Calculated properties

## Ba₄O₃ [R3̄m]
rev-vdW-DF2 results
magnetic moment per atom: 0.00 μB per atom

## LiScIr₄Si₄ [P4/mmm]
GGA-PBEsol results
formation energy: -0.81 eV/atom

## CaCu₃O₄ [Pm3̄n]
r²SCAN+U, quasi-harmonic to first order results
directionally averaged coefficient of linear thermal expansion α_L at 300 K from r2SCAN+U: 8.6 ×10⁻⁶ K⁻¹
r²SCAN+U average coefficient of linear thermal expansion between 300 and 1000 K: 10.2 ×10⁻⁶ K⁻¹
mode-averaged Gruneisen parameter ⟨γ⟩ at T = 300 K calculated with r²SCAN+U: 1.34
r2SCAN+U thermal pressure coefficient at 300 K: 4.15 MPa/K

## rock-salt CrN [Fm-3m]
r²SCAN+rVV10 results
bulk modulus K: 274 GPa
observed: bulk modulus = 257 GPa (powder, 300 K, synchrotron X-ray diffraction in a large-volume press)

## Na₂Li₄SbAs [I4₁/amd]
HSE06 hybrid DFT results
calculated min. direct gap: 1.48 eV
calculated SOC-corrected band gap: 1.29 eV
theoretical density: 3.12 g/cc
energy above the lowest-energy combination of other phases: 32 meV/atom

## LiMg₃Be₁₂HPo₈Te₈ [P1], NM calculation
r²SCAN+rVV10 results
theoretical density: 5.68 g/cc
cohesive energy (E_coh): 3.25 eV/atom

## Cr₅N₆ [P6₃/mcm]
r2SCAN meta-GGA results
theoretical density: 5.96 g/cc
energy above the lowest-energy combination of other phases: 211 meV/atom
cohesive energy (E_coh): 4.77 eV/atom

## CaFeHfSb2(PO4)6 [R3]
r²SCAN+U results
G-modulus: 44 GPa
Young's modulus: 107 GPa